DFT results

Task: estimate the HSE06@PBE result for a 2D sheet of Sn₂SSe₃ (Pc, no. 7) (1L) (remark: doubtful).
Answer: ionization potential (IP) 6.54 eV

Q: What does GLLB-SC give for a 2D sheet of AlSe (aluminum monoselenide) (C2/m, no. 12) (2 layers thick)?
A: The hole effective mass m_h* harmonically averaged over directions is 1.315 m0.

Task: estimate the DFT (LDA) result for the neutral point defect Sn_Ge (site 3 of 7) in SnGe₇ (Pmm2, no. 25) (32-atom cell, Sn-rich growth conditions) (remark: doubtful: it includes the strain energy of another functional's geometry).
Answer: defect formation energy -0.02 eV

Q: What does PW91 give for the (110) surface of Ta2NbC3 (I4/mmm) (8.9 Å film) (remark: doubtful: it includes the strain energy of another functional's geometry)?
A: The surface formation energy is 1.55 J m-2.

Task: estimate the optB88-vdW result for HfZr₃CN₃ (P3m1, no. 156).
Answer: electronic DOS in a window of about ±0.4 eV centered on the Fermi energy 0.268 states/eV per atom

Task: estimate the WC result for a slab model of the (001) surface of TiSi₂ (titanium disilicide) (approx. thickness 7 Å, V instead of the outermost Si).
Answer: electronic DOS in a window of about ±0.2 eV centered on the Fermi energy 1.216 states/eV per atom, spin polarization near E_F -12.39 % and max. atomic spin moment m_s 1.032 μ_B

Q: What does DFT (r2SCAN) give for Si₂CGe (P3m1, no. 156)?
A: The electronic DOS in a window of about ±0.4 eV centered on the Fermi energy is 0.129 states/eV per atom.

Task: estimate the DFT (PBEsol) result for Na₂CdCl₄ (Pbam, no. 55).
Answer: length of lattice vector a 6.977 angstrom, lattice parameter b 11.82 angstrom, lattice parameter c 3.912 angstrom, density 3.090 g/cc, mean NN distance 2.658 angstrom and minimum atomic pair distance r_min 2.566 angstrom

Q: What does DFT (LDA) give for the (110) surface of Ca3BN3 (P4/mmm) (5.1 Å film)?
A: The ionization potential (IP) is 3.24 eV.

Q: What does DFT (PBEsol) give for CrB-type calcium monosilicide?
A: The cell volume per atom is 23.1 Å^3/atom.
When CaSi (Cmcm) is measured, the volume is 24.22 Å³/atom (diffraction).

Q: What does PET-OMat-S (machine-learned potential) give for the neutral point defect V_Si (next to 3 Mo, 5 Si and 2 W) in W₂MoSi₆ (Fmmm, no. 69) (vs. pure elements, 27 atoms/cell)?
A: The defect formation energy is 2.25 eV.

Task: estimate the DFT (PBE) result for ZrMoN2 (P-6m2).
Answer: electronic DOS in a window of about ±0.2 eV centered on the Fermi energy 0.526 states/eV per atom, Voigt–Reuss–Hill shear modulus 125.6 GPa, isotropic Young's modulus in the Voigt–Reuss–Hill (VRH) scheme 327.7 GPa, elastic constant C11 455.0 GPa, elastic constant C12 180.4 GPa and elastic constant C13 211.0 GPa

Q: What does DFT (PBE) give for SnSiO₄ (C2, no. 5)?
A: The computed band-gap energy is 2.62 eV.

Q: What does PW91 give for WSiC2 (P63mc) (remark: doubtful: it includes the strain energy of another functional's geometry)?
A: The enthalpy of formation is 0.29 eV atom⁻¹.

Task: estimate the DFT (PBEsol) result for the (112̄0) surface plane of Pb₂SSe (R3̄m, no. 166) (4.3 Å slab).
Answer: ionization potential (IP) 4.72 eV

Task: estimate the DFT (PBEsol) result for RuNbO₄ (Cmmm, no. 65).
Answer: cell volume per atom 11.0 Å^3/atom